First-principles data

compound	symmetry	method	K0 [GPa]	experiment
rhombohedral BiAlO3	R3c, rhombohedral	PET-OMAD-S (machine-learned potential)	137	-
Ti6Mn4FeRu	I4/mmm, tetragonal	PBEsol	192	-
YAlCO	P63mc	MACE-MPA-0+D3(BJ) (machine-learned potential)	156	-
LiAgGa2S4	I-42m, tetragonal	vdW-DF2	47	-
MgNbRuIr	F-43m, cubic	PET-OMAD-S (machine-learned potential)	210	-
TaNbGe2Si2	Amm2, orthorhombic	PET-MAD-S 1.6 (machine-learned potential)	148	-
Co2Al3	I4/mmm, tetragonal	PET-OMat-S (machine-learned potential)	145	-
YPt2Pd	P4/mmm, tetragonal	PBEsol	179	-
La2CuAl3	Cm	HSE06	60	-
MgCd4O5	I4/m, tetragonal	PBEsol	146	-
TiRuAgPt	Pmmm, orthorhombic	MACE-MPA-0 (machine-learned potential)	189	-
YScSn2	Amm2, orthorhombic	PBEsol	74	-
zircon-type ScVO4	-	PBEsol	161	bulk modulus 178 GPa (zircon, 300 K, high-pressure powder XRD)
Hf2FeZn3	R-3m, rhombohedral	MACE-MPA-0 (machine-learned potential)	114	-
Ta3WCo2	Fmm2, orthorhombic	MACE-MPA-0 (machine-learned potential)	266	-
NaAlSnPbO6	R3, rhombohedral	MACE-MPA-0 (machine-learned potential)	121	-